formula	space group	system	method	remark	result	observed
BeZnGe2N4	#82	-	PBEsol	-	harmonic average of the effective mass of holes over crystal directions 0.499 m₀; VRH shear modulus G 118.0 GPa; polycrystalline Young's modulus (Hill) 293.6 GPa; elastic stiffness c11 283.0 GPa; elastic stiffness c12 136.5 GPa	-
Ag2Zn2AlGaTe6	#1	-	HSE06	-	formation energy -0.49 eV per atom	-
NaGeSb	#186	-1% biaxial strain parallel to (0001)	HSEsol+SOC	-	calculated lowest direct bandgap 1.245 eV; strain energy 1.602 meV/atom; average in-plane normal stress (+ tensile, − compressive) -0.960 GPa	-
SrAg2SiS3Se	P1	-	PET-MAD-S 1.6 (machine-learned potential)	-	lowest q = 0 optical phonon frequency ν_opt (minus sign if imaginary) 49.80 cm^-1	-
TaZrC2	#174	-	WC	-	near-Fermi-level density of states (DOS, window half-width ≈ 0.4 eV) 0.615 states/eV per atom	-
VRuIrGa	#216	under 4.5 GPa pressure	r²SCAN	-	near-Fermi-level density of states (DOS, window half-width ≈ 0.2 eV) 0.660 states/eV per atom; average Fermi velocity 1.829 10⁵ m/s; DOS spin polarization near EF 97.20 %; maximum spin magnetic moment on a single atom 1.065 Bohr magnetons	-
Sc3MgGa2	#123	-	PBEsol	without LO-TO splitting	highest-frequency Γ mode without LO–TO splitting 270 cm^-1	-
LaNiGa3	#107	-	SCAN	-	near-Fermi-level density of states (DOS, window half-width ≈ 0.2 eV) 0.468 states/eV per atom	-
Mg3Y3AuSi2	#189	-	r²SCAN	doubtful	resistivity ρ at 300 K 54.9 uOhm cm	-
MgScIrPt	#216	-	PBEsol	doubtful	near-Fermi-level density of states (DOS, window half-width ≈ 0.2 eV) 0.327 states/eV per atom	-
V2TaCrNb2C6	#5	-	LDA	not the ground state	near-Fermi-level density of states (DOS, window half-width ≈ 0.4 eV) 0.589 states/eV per atom; maximum spin magnetic moment on a single atom 0.000 Bohr magnetons	-
SnSi2	I41/amd	-	MGGAC	-	calculated band gap 0.69 eV	-
PbTiS3	#99	-	HSE06	-	mean atomic volume 24.7 Å³ per atom	-
3R delafossite YCuO2	-	-	HSEsol	-	calculated lowest direct bandgap 4.001 eV	-
Li2ZnBr2Cl2	#35	-	PBEsol	-	formation energy -1.47 eV per atom	-
CaSnSe2	#123	-	PBEsol	-	lowest q = 0 optical phonon frequency ν_opt (minus sign if imaginary) 54.59 cm^-1	-
SnPtS2SeTe	#1	-	vdW-DF3-opt1	doubtful: it includes the strain energy of another functional's geometry	excess enthalpy over a mechanical mixture of Pm Pt2S2SeTe and Pm Sn2S2SeTe -9.422 meV/atom	-
Cd7S4Se3	#160	-	Stillinger-Weber (force field)	-	mean atomic volume 26.0 Å³ per atom	-
TaNiSb	#194	-	r²SCAN	doubtful	near-Fermi-level density of states (DOS, window half-width ≈ 0.2 eV) 0.678 states/eV per atom; bare c-axis plasma frequency ωp,c 3.350 eV	-
Cu2InAlOSe3	P1	-	LDA	-	calculated band gap 0.00 eV	-
Y3GeTe2	#164	-	rMS-RPBEl	-	near-Fermi-level density of states (DOS, window half-width ≈ 0.2 eV) 0.333 states/eV per atom	-
InSH	#187	-	HISS	-	calculated band gap 0.00 eV	-
LaV2Si2C	#123	-	HSE06	-	calculated band gap 0.00 eV	-
VPtAl	F-43m	-	PBEsol	-	formation energy -0.52 eV per atom	-
Ca5AsP7	#8	-	PET-OMAD-S+D3(BJ) (machine-learned potential)	-	mean atomic volume 21.1 Å³ per atom	-
YNbO4	#65	-	r²SCAN	-	mean atomic volume 13.3 Å³ per atom	YNbO4 (C2/c): volume 12.22 Å³/atom (diffraction)
YAgS2	P-421m	-	PBEsol	doubtful	static εr 17.7	-
IrGe	P4/nmm	-	MACE-MPA-0 (machine-learned potential)	-	lowest q = 0 optical phonon frequency ν_opt (minus sign if imaginary) 71.51 cm^-1	-
Sr2Li2MgO2Se2	#139	-	HSE06	-	calculated band gap 3.94 eV	-
YScGa2N4	#99	-	HSE06	-	mean atomic volume 11.4 Å³ per atom	-
Pt3S2Se4	#164	-	HSE06+D3(BJ)	doubtful: it relaxed to a cell whose proportions differ from the given one's by over 8%	elastic stiffness c33 46.24 GPa; elastic stiffness c44 59.04 GPa; νH 0.199	-
FeCo2In3Ga	C2/m	-	SevenNet-l3i5 (machine-learned potential)	-	mean atomic volume 16.6 Å³ per atom	-